DFT results

compound, space group, system, method, remark, result, observed
MnP-type nickel monosilicide, -, +3% equibiaxial strain in (001), LAK, -, computed band gap 0.0 eV, "unstrained NiSi (Pnma): band gap = 0 eV (metallic, no gap)"
triclinic As2 Cd3 O8, P-1, -, r2SCAN meta-GGA, -, volume 14 Å³ per atom, As2 Cd3 O8 (P21/c): volume = 13.91 Å³/atom (diffraction)
zinc-blende BP, F-43m, -, r2SCAN meta-GGA, -, volume 12 Å³ per atom, volume = 11.68 Å³/atom (diffraction)
hexagonal Ge1 Si1, P63mc, -, HSE06 hybrid DFT, -, lowest optical phonon at the zone centre (negative if imaginary) 54.15 cm⁻¹, -
trigonal Li1 Se1 Te1 Y1, P3m1, -, DFT (PBEsol), -, bulk modulus 37 GPa, -
rhombohedral Co3 Ir1 Sb4 Se3 Te1, R3, -, DFT (PBEsol), -, formation energy -0.4 eV per atom, -
tetragonal Cu1 S2 Y1, P-421m, -, MS1, -, mean electron effective mass 0.40 electron masses, -
tetragonal Ge2 La1 Pt1 Si1, I4mm, -, r²SCAN+rVV10, -, "resistivity times mean free path, ρλ (along c) 40.10 10⁻¹⁶ Ω m²", -
Cd2HgAsI3, Pm, -, r²SCAN+D3(BJ), doubtful, mean electronic relative permittivity 5.843; long-wavelength refractive index (mean over directions) 2.417, -
monoclinic Br1 I1 In2 Se2, Cm, -, PET-OMat-S+D3(BJ) (machine-learned potential), -, shear modulus (Hill average) 6.48 GPa; Young's modulus (Hill average) 17.27 GPa; Poisson's ratio (Hill average) 0.332, -
orthorhombic Al1 Ga2 In3 P6, C222, -, r²SCAN+D3(BJ)-ATM, -, mean electron effective mass 0.15 electron masses, -
omega-tantalum, -, -, DFT (PBEsol), without LO-TO splitting, highest zone-center phonon frequency 152 cm⁻¹, -
wolframite-type magnesium molybdate, P2/c, pressurized to 4 GPa, r²SCAN+D3(BJ), -, volume 10 Å³ per atom, "MgMoO4 (C2/m) at ambient pressure: volume = 13.23 Å³/atom (293 K, diffraction)"
HfW2C2, Immm, -, HSE06 hybrid DFT, -, lowest optical phonon at the zone centre (negative if imaginary) 119.8 cm⁻¹, -
tetragonal Ag3 Ba2 Li1 Y2, I4mm, "-1.5% strain along the [001] axis, no transverse cell relaxation", r2SCAN meta-GGA, without LO-TO splitting, highest zone-center phonon frequency 298 cm⁻¹, -
tetragonal As2 Ge2 Nb1 Ti1, P4mm, -, r2SCAN meta-GGA, -, lowest optical phonon at the zone centre (negative if imaginary) 104.1 cm⁻¹, -
tetragonal Al2 Cu1 Li1 S4, I-4, lattice parameters set to LiCuAl2Se4 values, r2SCAN meta-GGA, -, lowest optical phonon at the zone centre (negative if imaginary) 59.67 cm⁻¹; mean electronic relative permittivity 4.770; long-wavelength refractive index (mean over directions) 2.184; birefringence (extraordinary less ordinary index) -0.014, -
trigonal Ge1 In2 S1 Te2, P3m1, -, PET-OMat-S (machine-learned potential), -, shear modulus (Hill average) 15.18 GPa; Young's modulus (Hill average) 39.89 GPa; elastic constant C11 70.05 GPa; elastic constant C12 31.97 GPa; elastic constant C13 25.84 GPa; elastic constant C33 36.29 GPa, -
BaAgP, I41md, -, DFT-LDA, doubtful: it includes the strain energy of another functional's geometry, formation energy -0.8 eV per atom, -
tetragonal As1 Mn3 Pt1, P-4m2, -, DFT-LDA, -, volume 16 Å³ per atom, -
tetragonal Ge1 Mg2 P4 Pb1, I-4, -, r2SCAN meta-GGA, -, computed band gap 1.2 eV, -
monoclinic Ge1 Mg2 N4 Si1, Pc, -, HSEsol, doubtful: it includes the strain energy of another functional's geometry, energy of mixing from MgSiN2 and MgGeN2 in the Pna21 structure 2.261 meV/atom, -
orthorhombic Co1 Ni5, Cmmm, -, vdW-DF2, -, density of states within about 0.2 eV of the Fermi level 1.561 states/eV per atom; spin polarisation near the Fermi level -79.46 %; largest spin moment on one atom 1.739 μB, -
CrSi2, Fddd, +1% biaxial strain in the (001) plane, rev-vdW-DF2, -, lowest optical phonon at the zone centre (negative if imaginary) 176.1 cm⁻¹, -